DFT results

Crystal  Symmetry  System  Functional  Remark  Result  experiment
SiGe7  P-43m  +0.8% biaxial strain in the (111) plane  DFT-HSE06  doubtful: the step to a band edge, which was taken from another method's bands, may not hold here  calculated smallest direct gap 0.786 eV  -
t-selenium  -  -0.8% [112̄0] uniaxial strain  PBE+D3(BJ)  -  volume 24 Å³ per atom  unstrained Se (P3121): volume = 26.10 Å³/atom (diffraction)
trigonal CrSSe  P3m1  (0001)-plane biaxial strain: +0.5%  rev-vdW-DF2  -  density of states within about 0.4 eV of the Fermi level 0.599 states/eV per atom; spin polarisation near the Fermi level 75.37 %; largest spin moment on one atom 2.428 μB; energy relative to the unstrained cell 0.322 meV/atom; mean in-plane stress, positive in tension 0.651 GPa  -
rhombohedral ordered PtAs₁.₇₅Sb₀.₂₅  R3  -  DFT-PBEsol  -  volume 18 Å³ per atom  -
tetragonal Ga₃Zr  I4/mmm  -  DFT-PBEsol  -  density of states within about 0.2 eV of the Fermi level 0.287 states/eV per atom; mean Fermi velocity 7.225 10⁵ m/s  -
tetragonal O₆ReW  P4/mmm  +1% [001] uniaxial strain  AM05  -  volume 14 Å³ per atom  -
monoclinic Ge₅Se₂SnTe₄  Cm  -  PET-OMat-S (machine-learned potential)  -  bulk modulus 30 GPa  -
SrCaW2S6  P4/mmm  -  PET-OMAD-S (machine-learned potential)  -  volume 21 Å³ per atom  -